calcium zirconate (CaZrO$_3$) (space group Cmcm)
functional: hybrid DFT (HSE06)
computed direct gap E$_g$^dir: 5.21 eV

Ag24SeS7F8 (space group R3)
functional: hybrid DFT (HSE06)
computed direct gap E$_g$^dir: 1.03 eV

TlHgSe (space group P2$_1$/c)
functional: hybrid DFT (HSE06)
computed direct gap E$_g$^dir: 1.38 eV
computed E$_g$^SOC: 1.14 eV

LiMoS2 (space group P-1)
functional: hybrid DFT (HSE06)
computed direct gap E$_g$^dir: 1.64 eV

Li$_2$SiS$_3$ (space group Cmc2$_1$)
functional: hybrid DFT (HSE06)
computed direct gap E$_g$^dir: 4.36 eV
crystallographic density D$_x$: 1.96 g/cm^3
E$_{hull}$ (compound itself excluded from the hull): 3 meV per atom
experiment: density = 1.97 g/cm³ (equilibrium orthorhombic, calculated from lattice parameters)

ordered In$_{0.25}$Ga$_{0.75}$Se (space group Pm)
functional: hybrid DFT (HSE06)
computed direct gap E$_g$^dir: 1.68 eV
computed E$_g$^SOC: 1.65 eV

ZrSi$_2$O$_6$ (space group C2/c)
functional: hybrid DFT (HSE06)
computed direct gap E$_g$^dir: 6.88 eV

SiTe (space group Cmc21)
functional: hybrid DFT (HSE06)
computed direct gap E$_g$^dir: 1.07 eV
computed E$_g$^SOC: 0.88 eV
experiment: SiTe (amorphous): optical gap = 1.24 eV (mobility edge to mobility edge transition, pump-probe reflectivity)

MgP2O6 (space group C2/c)
functional: hybrid DFT (HSE06)
computed direct gap E$_g$^dir: 7.89 eV
crystallographic density D$_x$: 2.95 g/cm^3
E$_{hull}$ (compound itself excluded from the hull): -33 meV per atom
experiment: MgP2O6 (amorphous): density = 2.43 g/cm³ (melt-quenched glass)

Bi$_3$InS$_6$ (space group R3m)
functional: hybrid DFT (HSE06)
computed direct gap E$_g$^dir: 1.66 eV
computed E$_g$^SOC: 1.00 eV

half-Heusler yttrium platinum antimonide
functional: hybrid DFT (HSE06)
computed direct gap E$_g$^dir: 0.79 eV
computed E$_g$^SOC: 0.57 eV
experiment: band gap = 0.16 eV (high-temperature resistivity)

ordered Cd$_{0.5}$Zn$_{0.5}$Se$_{0.5}$S$_{0.5}$ (space group R3m)
functional: hybrid DFT (HSE06)
computed direct gap E$_g$^dir: 1.63 eV
computed E$_g$^SOC: 1.50 eV
experiment: Cd0.5Zn0.5Se0.5S0.5 (wurtzite, P63mc): band gap = 2.45 eV (film, 300 K, optical transmission), band gap = 2.43 eV (film, 300 K, optical transmission)

double perovskite Ca$_2$LuNbO$_6$
functional: hybrid DFT (HSE06)
computed direct gap E$_g$^dir: 5.01 eV

ordered MgSe$_{0.2}$S$_{0.8}$ (space group I4/mmm)
functional: hybrid DFT (HSE06)
computed direct gap E$_g$^dir: 3.67 eV
computed E$_g$^SOC: 3.44 eV
crystallographic density D$_x$: 3.01 g/cm^3
E$_{hull}$ (compound itself excluded from the hull): 14 meV per atom

Ba$_6$PtTi$_5$O$_{18}$ (space group P3m1)
functional: HSEsol
computed direct gap E$_g$^dir: 3.65 eV
computed E$_g$^SOC: 3.29 eV
crystallographic density D$_x$: 6.66 g/cm^3
E$_{hull}$ (compound itself excluded from the hull): -4 meV per atom

beta-arsenic telluride
functional: HSE06+D3
computed direct gap E$_g$^dir: 0.28 eV
computed E$_g$^SOC: 0.00 eV
crystallographic density D$_x$: 6.82 g/cm^3
E$_{hull}$ (compound itself excluded from the hull): 10 meV per atom
experiment: As2Te3 (C2/m): band gap = 1.0 eV (298 K); As2Te3 (monoclinic, C2/m): density = 6.25 g/cm³

CsYSe$_2$ (space group R-3m)
functional: hybrid DFT (HSE06)
computed direct gap E$_g$^dir: 3.46 eV
computed E$_g$^SOC: 2.53 eV

Al$_2$SnSe (space group I-42d)
functional: hybrid DFT (HSE06)
computed direct gap E$_g$^dir: 1.63 eV
computed E$_g$^SOC: 1.53 eV

CdAlSbS (space group Pca2$_1$)
functional: hybrid DFT (HSE06)
computed direct gap E$_g$^dir: 1.87 eV
computed E$_g$^SOC: 1.74 eV

K$_2$GeAs$_2$ (space group Ibam)
functional: HSE06+D3
computed direct gap E$_g$^dir: 1.70 eV
computed E$_g$^SOC: 1.60 eV
crystallographic density D$_x$: 3.47 g/cm^3
E$_{hull}$ (compound itself excluded from the hull): -18 meV per atom

Ba$_3$Fe$_{10}$SnO$_{20}$ (space group C2/m)
functional: hybrid DFT (HSE06)
computed direct gap E$_g$^dir: 3.80 eV

La3GaOS5 (space group Pnma, no. 62)
functional: hybrid DFT (HSE06)
computed direct gap E$_g$^dir: 2.01 eV
computed E$_g$^SOC: 1.99 eV
experiment: band gap = 2.3 eV (diffuse reflectance)

Aurivillius-phase lead bismuth niobate (space group Cmc2$_1$)
functional: hybrid DFT (HSE06)
computed direct gap E$_g$^dir: 4.08 eV
crystallographic density D$_x$: 7.97 g/cm^3
E$_{hull}$ (compound itself excluded from the hull): 5 meV per atom

Bi6Ti3WO18 (space group P1)
functional: DFT (r2SCAN)
computed direct gap E$_g$^dir: 2.82 eV

AgIn$_2$AsTe$_2$ (space group I-4m2)
functional: hybrid DFT (HSE06)
computed direct gap E$_g$^dir: 0.51 eV
computed E$_g$^SOC: 0.31 eV

chalcopyrite zinc tin arsenide (space group I-42d)
functional: HSE06+D3
computed direct gap E$_g$^dir: 0.91 eV
computed E$_g$^SOC: 0.79 eV
crystallographic density D$_x$: 5.68 g/cm^3
E$_{hull}$ (compound itself excluded from the hull): -68 meV per atom
experiment: band gap = 0.73 eV, density = 5.53 g/cm³ (chalcopyrite, pycnometric)

Ag$_2$HgSiTe$_4$ (space group I-42m)
functional: hybrid DFT (HSE06)
computed direct gap E$_g$^dir: 0.68 eV

molybdenum sulfide selenide (MoSeS) (space group P-3m1)
functional: hybrid DFT (HSE06)
computed direct gap E$_g$^dir: 1.99 eV
computed E$_g$^SOC: 1.29 eV
experiment: MoSeS (P3m1): band gap = 1.96 eV (film, 1 layer, 13 K, scanning tunnelling spectroscopy)

rhombohedral perovskite BiAlO$_3$
functional: hybrid DFT (HSE06)
computed direct gap E$_g$^dir: 4.14 eV
computed E$_g$^SOC: 3.71 eV

Ag$_2$CdSiSe$_3$S (space group Cm)
functional: HSE06+D3
computed direct gap E$_g$^dir: 1.72 eV
computed E$_g$^SOC: 1.59 eV
crystallographic density D$_x$: 5.46 g/cm^3
E$_{hull}$ (compound itself excluded from the hull): 39 meV per atom

cubic zinc peroxide
functional: hybrid DFT (HSE06)
computed direct gap E$_g$^dir: 4.60 eV

SnGeSi2 (space group I-42d)
functional: hybrid DFT (HSE06)
computed direct gap E$_g$^dir: 1.21 eV
computed E$_g$^SOC: 0.97 eV